DFT results

When Mo3Se4Te4W (P3m1, trigonal) is calculated with DFT-LDA, the volume is 21.5 Å³/atom.
When Ba2OS (R-3m, rhombohedral) is calculated with HSE06 hybrid DFT, the theoretical band gap is 3.10 eV.
When chalcopyrite GeMgP2 is calculated with PBEsol on HSE06 bands + spin-orbit coupling (remark: doubtful), the electron mobility at 300 K (along c) is 326.7 cm²/(V s).
When BaPtZn (P63/mmc, hexagonal) is calculated with SevenNet-l3i5 (machine-learned potential) (remark: without LO-TO splitting), the top optical phonon is 158 cm-1.
We ran r2SCAN meta-GGA on ordered Sr0.75Ca0.25O2 (P2, monoclinic) and found that its volume is 14.3 Å³/atom.
We ran SevenNet-l3i5 (machine-learned potential) on BeCd2S2Te (I-4m2, tetragonal) (remark: without LO-TO splitting) and found that its top optical phonon is 494 cm-1.
When AlMo2N4Ti (P3m1, trigonal) is calculated with MS1 (remark: doubtful: it includes the strain energy of another functional's geometry), the energy of formation is -0.71 eV/atom.
When AsAuCa (P-6m2, hexagonal) (uniaxial strain ε = +1.5% along [1-100]) is calculated with optPBE-vdW (remark: without LO-TO splitting), the top optical phonon is 171 cm-1.
We ran DFT (PBEsol) on ordered Mg0.75Zn0.25O (Cmmm, orthorhombic) (remark: without LO-TO splitting) and found that its top optical phonon is 557 cm-1.
When GeO2 (P42/mnm) is measured, the volume is 9.23 Å³/atom (diffraction). We ran r2SCAN meta-GGA on rutile GeO2 and found that its volume is 9.3 Å³/atom.
We ran HSE06 hybrid DFT on GeO4Ti (C2221, orthorhombic) and found that its theoretical band gap is 5.91 eV.
When NbIrCuAl (F-43m) is calculated with DFT-LDA (remark: without LO-TO splitting), the top optical phonon is 285 cm-1.
We ran PET-OMAD-S (machine-learned potential) on Cu2S3Sn (Imm2, orthorhombic) (under an applied pressure of 12 GPa) (remark: without LO-TO splitting) and found that its top optical phonon is 407 cm-1.
When Ti4NbV3Si4 (I-42m) is calculated with AM05, the density of states within about 0.4 eV of the Fermi level is 0.621 states/eV per atom.
We ran DFT (PBEsol) on ScPtAl (P-62m) and found that its density of states within about 0.2 eV of the Fermi level is 0.686 states/eV per atom.
Experiment gives C (Fd-3m) a thermal conductivity of 2200 W/(m K) (300 K). We ran DFT (PBEsol) on diamond (C) and found that its mean lattice thermal conductivity at 300 K is 2333 W/(m K) and its mean lattice thermal conductivity at 300 K with a single isotope of each element is 3229 W/(m K).
We ran r2SCAN meta-GGA on cubic Na3Sb (+1.5% (001) biaxial strain) and found that its energy relative to the unstrained cell is 0.238 meV/atom and its mean in-plane stress, positive in tension is 0.224 GPa.
When CoMnZn4 (P4/mmm, tetragonal) (uniaxial strain ε = -2% along [100]) is calculated with PET-OMat-S (machine-learned potential), the volume is 13.3 Å³/atom.
We ran GFN1-xTB (tight binding) on Ag7Sn (Fm-3m, cubic) (+0.5% (111) biaxial strain) (remark: without LO-TO splitting) and found that its top optical phonon is 187 cm-1.
We ran PET-OMat-S (machine-learned potential) on Co2Dy2Mg (Immm, orthorhombic) (under an applied pressure of 1.5 GPa) and found that its volume is 19.2 Å³/atom.
When Au4Bi3Ca4Sb (P-43m, cubic) is calculated with DFT (PBEsol), the energy of formation is -0.76 eV/atom.
When AgF6KPb (P312, trigonal) is calculated with SevenNet-0 (machine-learned potential), the volume is 19.5 Å³/atom.
When Br4K2Pt (P4/mmm) is measured, the highest zone-centre phonon is 232 cm⁻¹ (vibrational spectroscopy). When Br4K2Pt (P4/mmm, tetragonal) is calculated with DFT (PBEsol) (remark: without LO-TO splitting), the top optical phonon is 235 cm-1.
When Ba2BeN2 (I4/mmm) is calculated with TASK, the theoretical smallest direct gap is 1.767 eV.